Simulation summary

Crystal	Space group	lab value	Functional	K0 [GPa]
Sc3MgAl12	#229	-	r²SCAN	89
Tm2PdSi3	#191	-	r²SCAN	114
Ba4TiTa3O12	P4/mmm	-	r²SCAN	178
Be3SiAs2Se2	#115	-	r²SCAN	82
MoO3	Pmc21	-	r²SCAN	32
Sc3C4	P4/n	Sc3C4 (P4/mnc): bulk modulus = 144 GPa	r²SCAN	141
KSb	#62	-	r²SCAN	16
PdH	#55	PdH (Fm-3m): bulk modulus = 130 GPa (298 K, DAC XRD compression)	r²SCAN	154
LiCuAs	F-43m	-	GGA-PBEsol	79
HfRu2Ir2Ga3	P-4m2	-	r²SCAN+rVV10	242
ZnBe2Se3	#44	-	r²SCAN	74
BPON2	#9	-	r²SCAN	183
Sc3B4O	P-6m2	-	r²SCAN	190
GdFeO3	Pnma	bulk modulus = 182.9 GPa (orthorhombic perovskite, single crystal, high-pressure single-crystal X-ray diffraction)	r²SCAN+U	191
LiGeS	#164	-	r²SCAN	43
LuScTe2	#164	-	r²SCAN+rVV10	70
TiNbS4	#194	-	r²SCAN+rVV10	47
CsCuO	Cmce	-	r²SCAN+U	27
SmS2	#12	-	r²SCAN	74
LiUF6	#148	-	r²SCAN+U	15
CuZn4O5	I-4	-	r²SCAN+U	137
ordered BeGe0.5Si0.5N2	#82	-	r²SCAN	223
CsGaP2	#14	-	r²SCAN	33
KLiTlFeF6	#216	-	r²SCAN	54
LuNiZnGe2	#119	-	GGA-PBEsol	116
Sc4ZrP5	#194	-	r²SCAN	110
CaCuP	#194	-	r²SCAN+rVV10	83
MgTaVRhIr2Sb3	#8	-	r²SCAN	158
LiCaTiTaO6	#86	-	r²SCAN	163
NiGeO3	#148	-	r²SCAN+U	216
beta-VO(PO4)	#62	-	r²SCAN+U	51
CaTaB4	#191	-	r²SCAN	200